Simulation summary

Task: estimate the PET-OMAD-S (machine-learned potential) result for GeSi₂ (space group I4̄m2) (remark: without LO-TO splitting).
Answer: highest optical phonon frequency at Γ 474 cm-1

Task: estimate the PBEsol result for Sr₂GeMnO₆ (space group P3̄m1) (remark: not the ground state).
Answer: cell length a 5.437 Å, c lattice constant 4.829 Å, density 5.357 g/cc and mean nearest-neighbor separation 2.062 Å

Experiment gives unstrained ZnSe (phase not stated) a band gap of 2.7 eV (300 K, direct; zincblende and wurtzite not distinguished).
Task: estimate the r2SCAN result for zinc selenide (space group R3m) (+1.5% biaxial strain in the (0001) plane).
Answer: computed band gap 1.80 eV

Q: What does HSE06@PBE give for GeSi₂O₆ (space group C222) (-1.5% biaxial strain in the (001) plane, other dimensions held)?
A: The computed band gap is 6.55 eV.

Task: estimate the PBE result for a sheet of zirconium disulfide (on the lattice of ZrSe2).
Answer: valence band maximum below the vacuum level 6.77 eV

Q: What does PBE give for Mn₆IrPt (space group P6̄m2)?
A: The volume is 11.8 Å^3/atom.

Q: What does Tersoff (force field) give for ordered Ge₀.₃₇₅Si₀.₆₂₅ (space group P3m1) (-1.5% biaxial strain in the (0001) plane) (remark: without LO-TO splitting)?
A: The highest optical phonon frequency at Γ is 530 cm-1.

Task: estimate the SCAN result for Sn₃SSe₂ (space group P3̄m1) (at 4.5 GPa) (remark: without LO-TO splitting).
Answer: highest optical phonon frequency at Γ 201 cm-1

Task: estimate the PBEsol result for ordered W₀.₅Mo₀.₅N (space group Pmc2₁) (-0.8% biaxial strain in the (010) plane).
Answer: cell length a 2.815 Å, cell parameter along the b axis 4.969 Å, c lattice constant 5.627 Å, density 12.99 g/cc, mean nearest-neighbor separation 2.140 Å and distance from tungsten to the closest atom in its first coordination shell 2.133 Å

Task: estimate the revTPSS result for TiTa₂NbC₄ (space group C2/m) (+1% uniaxial strain along [100]).
Answer: D(E) averaged from about 0.2 eV below to about 0.2 eV above EF 0.323 states/eV per atom

Experiment gives Al (Fm-3m) a bulk modulus of 77 GPa (approximate value).
Task: estimate the SevenNet-0 (machine-learned potential) result for hcp Al (space group P63/mmc).
Answer: K0 77 GPa

Q: What does LAK give for a sheet of BiSb₅Se₉?
A: The computed lowest direct bandgap is 1.221 eV.

Q: What does PBE give for L11 PtCu (space group R3̄m) (+2% uniaxial strain along [0001], other dimensions held)?
A: The mean nearest-neighbor separation is 2.716 Å, the distance from copper to the closest atom in its first coordination shell is 2.716 Å and the longest Cu bond length in the first coordination shell is 2.736 Å.

Task: estimate the PBEsol result for ordered W₀.₂₅Mo₀.₇₅N (space group P3m1) (P3m1 order with 6% unlike pairs).
Answer: D(E) averaged from about 0.4 eV below to about 0.4 eV above EF 0.383 states/eV per atom

Task: estimate the r2SCAN result for ordered Ge₀.₇₅Si₀.₂₅ (space group P3m1) (-1.5% biaxial strain in the (0001) plane).
Answer: cell length a 3.896 Å, c lattice constant 13.05 Å, density 4.763 g/cc, mean nearest-neighbor separation 2.396 Å, distance from silicon to the closest atom in its first coordination shell 2.387 Å and longest Si bond length in the first coordination shell 2.409 Å

Task: estimate the PBE result for Co₃NiSi₈ (space group C2/m) (+2% uniaxial strain along [100]).
Answer: D(E) averaged from about 0.4 eV below to about 0.4 eV above EF 0.282 states/eV per atom, energy relative to the unstrained structure 3.683 meV atom⁻¹ and stress along the uniaxial loading direction (positive for tension) 4.624 GPa

Q: What does PBE give for ThCr2Si2-type BaPd2As2 (space group I4/mmm) (on the lattice of CaPd2As2)?
A: The c-axis resistivity–mean free path product is 11.19 10⁻¹⁶ Ω m².

Q: What does MACE-MPA-0 (machine-learned potential) give for Ge₂Si (space group I4̄m2) (+2% biaxial strain in the (001) plane, other dimensions held) (remark: without LO-TO splitting)?
A: The highest optical phonon frequency at Γ is 313 cm-1.

Task: estimate the HSE06@PBE result for ordered Sn₀.₅Ge₀.₅O (space group P4/nmm) (-1.5% biaxial strain in the (001) plane).
Answer: computed lowest direct bandgap 2.680 eV

Task: estimate the PBEsol result for HfMoP₂ (space group Imm2) (-2.4% uniaxial strain along [001], other dimensions held).
Answer: D(E) averaged from about 0.2 eV below to about 0.2 eV above EF 0.182 states/eV per atom, average vF 3.106 10⁵ m/s, energy relative to the unstrained structure 7.824 meV atom⁻¹ and stress along the uniaxial loading direction (positive for tension) -6.827 GPa

Task: estimate the PBE result for hexagonal perovskite rubidium nickel chloride (-2.25% biaxial strain in the (0001) plane, other dimensions held) (remark: doubtful).
Answer: electron effective mass 3.01 mₑ

Q: What does PBEsol give for tetragonal barium titanate (space group P4mm) (-1.5% biaxial strain in the (100) plane)?
A: The frequency of the lowest Γ-point optical mode (negative values denote imaginary frequencies) is -186.7 cm-1.

Task: estimate the LDA result for Ti₄NbN₅ (space group Immm).
Answer: D(E) averaged from about 0.2 eV below to about 0.2 eV above EF 0.428 states/eV per atom

Task: estimate the r2SCAN+rVV10 result for α-magnesium chloride (space group R3̄m).
Answer: Γ-point frequency of the computational cell's topmost phonon branch 361.8 cm-1

Task: estimate the PBE result for CrAs (space group Pnma).
Answer: longest As bond length in the first coordination shell 2.580 Å

Q: What does PBE+D3(BJ) give for AlB₃N₄ (space group Pmm2) (at 4 GPa)?
A: The computed lowest direct bandgap is 2.577 eV.

Q: What does PBE give for Ta₂CrC₂ (space group R3̄m) (spins ferromagnetic)?
A: The D(E) averaged from about 0.4 eV below to about 0.4 eV above EF is 0.564 states/eV per atom, the spin polarization around the Fermi energy is 53.00 % and the largest on-site spin moment is 1.431 μB.

Q: What does HSE06@PBE give for Rb₂PtS₂ (space group Immm) (-2.4% uniaxial strain along [100])?
A: The computed band gap is 2.35 eV.

Q: What does PBE give for YPt2Ga2 (space group I4/mmm)?
A: The D(E) averaged from about 0.2 eV below to about 0.2 eV above EF is 0.506 states/eV per atom.

Experiment gives RbZnF3 (P63/mmc) a volume of 14.50 Å³/atom (diffraction).
Task: estimate the PET-OMat-S (machine-learned potential) result for rubidium zinc fluoride (space group Pm3̄m).
Answer: volume 14.7 Å^3/atom

Q: What does revPBE give for ordered Sc₀.₇₅Al₀.₂₅N (space group R3̄m)?
A: The computed band gap is 0.30 eV.

Q: What does PBE give for ordered SrZr₀.₅Ti₀.₅O₃ (space group I4/m) (+3% biaxial strain in the (110) plane, other dimensions held)?
A: The ⟨σ∥⟩ (tension positive) is 10.00 GPa.